Computed values

Crystal, Space group, Method, Result, experimental value
YCaPS, Pmmn, HSE06, computed direct band gap 1.07 eV; computed band gap with SOC 1.01 eV, -
Mn3(BO3)2, Pnnm, HSE06, computed direct band gap 4.27 eV; ρ_calc 4.09 g/cm³; decomposition energy ΔEd (compound minus competing phases) -6 meV per atom, "density 3.98 g/cm³ (jimboite, measured specific gravity)"
GaO2H2Cl, Cc, HSE06, computed direct band gap 4.83 eV; computed band gap with SOC 4.80 eV, -
orthorhombic In2Ba2O5, -, r2SCANh, computed direct band gap 2.13 eV; ρ_calc 6.38 g/cm³; decomposition energy ΔEd (compound minus competing phases) 0 meV per atom, "optical gap 2.94 eV (at an unstated temperature, by diffuse reflectance spectroscopy, on a polycrystal)"
YPbIO6, P-31c, HSE06, computed direct band gap 3.25 eV, -
SnPbSeS, Cm, HSE06, computed direct band gap 1.28 eV, -
ScGeTe3, R-3, HSE06, computed direct band gap 1.45 eV; computed band gap with SOC 0.71 eV, -
Ag2GeS3, Cc, HSE06, computed direct band gap 2.17 eV; computed band gap with SOC 2.04 eV, "Ag2GeS3 (Cmc21): smallest direct gap 2.13 eV (powder, UV-vis diffuse reflectance), band gap 1.98 eV (optical absorption edge)"